First-principles data

POF (P2₁), neutral oxygen vacancy, 36-atom host supercell
functional: HSE06+D3
mean radial displacement of the defect's first coordination shell (positive outward): -0.303 Å
largest host-atom relaxation distance: 0.827 Å

Cu₂Ba₂SO₃ (Fmmm)
functional: r²SCAN
average DOS within approximately ±0.4 eV of the Fermi level: 0.350 states/eV per atom
shear modulus (VRH average): 40.71 GPa
Hill Young's modulus E_H: 105.6 GPa
VRH Poisson's ratio: 0.297
speed of sound (longitudinal, polycrystalline): 4.974 km s⁻¹
transverse sound velocity v_t of the polycrystalline aggregate: 2.674 km s⁻¹

Zn₄CuSc₅ (P4/mmm), (101) surface plane, 9.6 Å thin film
functional: r2SCAN+D3(BJ)-ATM
WF: 3.59 eV

InS (R3̄m), two-dimensional (2D) nanosheet, number of layers: 3
functional: DFT-LDA
valence band maximum below the vacuum level: 6.16 eV

HfYGe (P4/nmm), neutral yttrium antisite on the hafnium site, 24-atom host supercell
functional: HLE17
average DOS within approximately ±0.4 eV of the Fermi level: 0.825 states/eV per atom

AsP (C2/m), two-dimensional (2D) nanosheet, 1-layer
functional: HSE06+D3(BJ)
calculated bandgap: 2.45 eV
experiment: bulk AsP (alloy, Cmce): band gap 0.23 eV (FTIR absorption)

La₃Te₂S (P3̄m1), (101̄0) surface plane, 11.2 Å thin film
functional: r2SCAN+SOC
WF: 3.17 eV

2H-MoS₂
functional: GFN1-xTB (tight binding)
remark: doubtful: it relaxed to a cell whose proportions differ from the given one's by over 8%
calculated largest energy gap near the Fermi level: 1.073 eV
calculated energy of the lowest unoccupied state relative to the highest occupied state: 1.073 eV

ordered W₀.₅Mo₀.₅Se₀.₅Te₁.₅, two-dimensional (2D) nanosheet
functional: r²SCAN
remark: doubtful
valence band maximum below the vacuum level: 5.19 eV

CrTiC (R3m), (112̄0) surface plane, 10.3 Å thin film
functional: r²SCAN
WF: 3.23 eV

ordered Cd₀.₅Hg₀.₅S₀.₂₅Te₀.₇₅ (R3m), (112̄0) surface plane, 4.5 Å thin film
functional: HSE
valence band maximum below the vacuum level: 5.79 eV

chalcopyrite ZnGeAs₂
functional: HSE
a: 5.700 Å
unit-cell edge length c: 11.21 Å
experiment: a = 5.671, c = 11.153 Å (experimental value quoted from earlier work)

ordered BaMg₀.₅Cd₀.₅ (P4/mmm)
functional: BEEF-vdW
transverse sound velocity v_t of the polycrystalline aggregate: 1.627 km s⁻¹
Debye temperature from elastic constants: 156.6 K

Cu3SbS4 (Pmn21), Cr substituting for Cu (site 1 of 2), 1 in 12
functional: r²SCAN
ΔE_sub: -0.02 eV

AlSc₄Mg₃ (P4/mmm)
functional: PET-MAD-S 1.6 (machine-learned potential)
average volume per atom: 22.2 Å³/atom

B20 NiSi (P213), Cu substituting for Ni, 1 in 16
functional: rMS-RPBEl
remark: doubtful: the average over energy may be far from the value at the Fermi level itself, and can even change the other way
average DOS within approximately ±0.4 eV of the Fermi level: 0.370 states/eV per atom

Ag₄AuBa₅ (P4/mmm), (110) surface plane, 11.3 Å thin film
functional: r2SCAN+rVV10
WF: 2.40 eV

Zn₂BeTe₃ (P3m1), (112̄0) surface plane, 4.2 Å thin film
functional: GGA-PBEsol
E_vac − E_CBM: 3.00 eV

Pd7InBi2Te2 (I4/mmm), neutral In-on-Te antisite, 24-atom cell
functional: HSE
average DOS within approximately ±0.4 eV of the Fermi level: 0.309 states/eV per atom

NiIr₂ScB (P4/mmm), neutral boron antisite on the nickel site, 30-atom host supercell
functional: GGA-PBEsol
average DOS within approximately ±0.4 eV of the Fermi level: 0.319 states/eV per atom

ordered InP₀.₅Sb₀.₅ (P3̄m1)
functional: r²SCAN
ΔE_f: -0.06 eV/atom

ordered BaIn₂.₅Ga₁.₅ (C222), cadmium on the indium site (site 2 of 4), on 1 of 15 sublattice sites
functional: GGA-PBEsol
average DOS within approximately ±0.4 eV of the Fermi level: 0.300 states/eV per atom

GaIr₃Y₂Si₄ (P4̄m2), neutral gallium antisite on the iridium site (5-fold site), 30-atom host supercell
functional: HSE12s
remark: doubtful: the average over energy may be far from the value at the Fermi level itself, and can even change the other way
average DOS within approximately ±0.4 eV of the Fermi level: 0.325 states/eV per atom

Sn3GeSe4 (P4/mmm)
functional: SG4
average volume per atom: 24.8 Å³/atom